hexagonal diamond Si, +2.4% axial strain in the [11-20] direction | GGA-PBE | mean atomic volume 20.8 Å³ per atom [measured: unstrained Si (Fd-3m): volume 20.02 Å³/atom (298 K, diffraction)]
galena (PbS) in Fm-3m, #225 | r²SCAN | mean atomic volume 26.7 Å³ per atom [measured: volume 25.86 Å³/atom (120 K, diffraction)]
gamma-MoC, P = 10 GPa | CHGNet 0.3.0 (machine-learned potential) | mean atomic volume 10.2 Å³ per atom
MoP in P-6m2, #187 | GGA-PBEsol | mean atomic volume 14.1 Å³ per atom [measured: volume 14.35 Å³/atom (diffraction)]
calcite-type MgCO₃ | PET-MAD-S 1.6 (machine-learned potential) | mean atomic volume 9.3 Å³ per atom [measured: volume 9.30 Å³/atom (diffraction)]
LaAl₂As₂ in P-3m1, #164 | GGA-PBEsol | mean atomic volume 22.0 Å³ per atom
rutile-type MgH₂ | LDA | mean atomic volume 9.6 Å³ per atom [measured: volume 10.27 Å³/atom (diffraction)]
InAl₂N₃ in I-4m2, #119 | GGA-PBE | mean atomic volume 12.2 Å³ per atom
TiRuAl in I4mm, #107 | MACE-MPA-0 (machine-learned potential) | mean atomic volume 14.8 Å³ per atom
Mg₄AgAu₃ in Im-3m, #229 | EAM (force field) | mean atomic volume 19.2 Å³ per atom
B3 AlAs, -0.5% axial strain in the [001] direction | GFN1-xTB (tight binding) | mean atomic volume 21.7 Å³ per atom [measured: unstrained AlAs (F-43m): volume 22.67 Å³/atom (diffraction)]
fluorite-type SrF₂, under biaxial strain of -2.4% in the (001) plane | PET-OMat-S (machine-learned potential) | mean atomic volume 16.3 Å³ per atom [measured: unstrained SrF2 (Fm-3m): volume 15.54 Å³/atom (diffraction)]